Computed values

According to DFT-LDA, Y2CuO4 [I4/mmm] (at 2 GPa) (remark: doubtful) has a DOS within ~0.2 eV of E_F of 0.098 states/eV per atom.
At the MACE-MPA-0 (machine-learned potential) level, SrIn2SbP [P63mc] (on the lattice of CaIn2SbP) shows a polycrystalline shear modulus in the Voigt-Reuss-Hill approximation of 20.28 GPa, an E_Hill of 53.74 GPa, a C11 of 75.23 GPa, a C12 of 34.11 GPa, a C13 of 42.53 GPa and a C33 of 72.92 GPa.
According to DFT-LDA, MgSnN2 [R3m] has a minimum optical phonon frequency ω_min at the Γ point (imaginary modes negative) of 121.5 cm^-1.
According to PET-OMat-S (machine-learned potential), WCrN2 [P3m1] (remark: doubtful: it relaxed to a cell whose proportions differ from the given one's by over 8%) has a volume of 11.1 A^3/atom.
At the DFT (PBEsol) level, HfPt3S8 [C2/m] shows a calculated minimum direct energy gap of 0.876 eV.
Experimentally, LuTaO4 (P2/c) has a volume of 11.92 Å³/atom (diffraction). At the SevenNet-l3i5+D3(BJ) (machine-learned potential) level, LuTaO4 [P-4m2] shows a volume of 10.9 A^3/atom.
At the AM05 level, TlGaPAs [Pmm2] (+1.5% biaxial strain in the (001) plane) shows an energy difference ΔE with respect to the unstrained lattice of 3.061 meV atom⁻¹ and an avg. in-plane stress (+ = tension) of 1.259 GPa.
According to revPBE, CoCuRh4O8 [F-43m] (-2.25% uniaxial strain along [001]) has a calculated band gap of 0.00 eV.
According to PET-OMat-S+D3(BJ) (machine-learned potential), Sc3In2N5 [R-3m] (-1.2% uniaxial strain along [0001]) has an energy difference ΔE with respect to the unstrained lattice of 1.570 meV atom⁻¹ and an axial stress under uniaxial loading (tensile positive) of -3.594 GPa.
At the rev-vdW-DF2 level, Mo2Sn3S10 [C2/m] shows a lattice constant a of 22.20 Å, a b-axis lattice constant of 3.477 Å, a lattice parameter c of 8.430 Å, a mass density of 4.544 g/cm³, a mean distance to the closest neighbouring atom of 2.504 Å and a conventional unit-cell parameter β of 102.7 deg.
In the lab, SrTiO3 (cubic perovskite, Pm-3m) shows a highest zone-centre phonon of 546 cm⁻¹ (earlier experimental reports). At the DFT (PBEsol) level, tetragonal SrTiO3 [I4/mcm] (remark: without LO-TO splitting) shows a highest optical phonon frequency at Γ of 819 cm^-1.
According to DFT (PBE), SrHgPI [Pmm2] (remark: doubtful) has an average high-frequency dielectric constant of 7.269 and an isotropically averaged refractive index n(λ → ∞) of 2.696.
According to DFT (PBEsol), Pd2Ni5 [R-3m] (spins ferromagnetic) (remark: doubtful: the average over energy may be far from the value at the Fermi level itself, and can even change the other way) has a DOS within ~0.4 eV of E_F of 1.503 states/eV per atom.
According to PBE+U, Ba3Eu2Nb4O15 [P-3m1] has a volume of 14.5 A^3/atom.
At the PBE+U level, Li3VO4 [Pmn21] shows a largest single-site spin moment (m_max) of 0.000 μ_B.
At the HSE06@PBE level, Al6As2PSb3 [Cm] (+1.5% shear strain between [100] and [010]) shows a calculated band gap of 1.02 eV.
At the DFT (PBE) level, Sc3Y2N5 [I4/mmm] shows a C44 of 140.2 GPa.
As measured, KCl (Fm-3m) has a band gap of 8.5 eV (rock-salt, approximate). According to PBE+SOC, rock-salt KCl [Fm-3m] has a calculated minimum direct energy gap of 5.156 eV.
In experiments on Mn3GaC (Pm-3m), the volume is 11.83 Å³/atom (diffraction). According to DFT (PBEsol), antiperovskite Mn3GaC [Pm-3m] has a volume of 10.7 A^3/atom.
At the DFT (PBE) level, GeSnO4 [P21] shows a mass density of 4.161 g/cm³, a mean distance to the closest neighbouring atom of 1.837 Å, a lattice constant a of 5.213 Å, a b-axis lattice constant of 4.890 Å, a lattice parameter c of 7.993 Å and a conventional unit-cell parameter β of 90.14 deg.
According to DFT (PBEsol), Mg6S5Se [P3m1] (-2% biaxial strain in the (10-10) plane) has a volume of 22.7 A^3/atom.
According to rev-vdW-DF2, SbBN2 [P-3m1] (+1.5% uniaxial strain along [0001]) (remark: doubtful) has an electron effective mass of 0.57 m0.
At the HSE06@PBE level, Cd2MgS3 [I-4m2] shows a calculated minimum direct energy gap of 2.710 eV.
Measurements on unstrained CaTiO3 (I4/mcm) find a volume of 11.76 Å³/atom (298 K, diffraction). At the DFT (PBEsol) level, tetragonal CaTiO3 [I4/mcm] (+1.5% uniaxial strain along [100]) shows a volume of 11.2 A^3/atom.
According to MACE-MPA-0 (machine-learned potential), BaPbZr2O6 [P4/mmm] has a formation energy of -2.96 eV/atom.
At the DFT-LDA level, Cu2GaInO4 [P-3m1] (remark: doubtful) shows a m_h* (harmonic average over directions) of 2.393 m0.
At the PBE+D3(BJ) level, NaLiB2O4 [I-4] (-2.4% uniaxial strain along [110]) shows a calculated band gap of 6.96 eV.
At the vdW-DF2 level, PtSbTe3 [R-3m] shows a DOS within ~0.2 eV of E_F of 0.530 states/eV per atom.
According to DFT-LDA, a 2D sheet of SnHgSeTe (+2.25% biaxial strain in its plane) (remark: doubtful) has an ionization potential (IP) of 5.01 eV.
According to r2SCAN meta-GGA, HfNi4Sn [F-43m] (-2% biaxial strain in the (001) plane) has a DOS within ~0.2 eV of E_F of 0.818 states/eV per atom, an energy difference ΔE with respect to the unstrained lattice of 9.160 meV atom⁻¹ and an avg. in-plane stress (+ = tension) of -5.494 GPa.
At the DFT (PBE) level, Pb2SnTiO6 [R3m] shows a volume of 13.7 A^3/atom.
According to rev-vdW-DF2, In2VPO8 [Amm2] (+3.6% biaxial strain in the (001) plane, other dimensions held) (remark: doubtful) has a m_h* (harmonic average over directions) of 2.621 m0.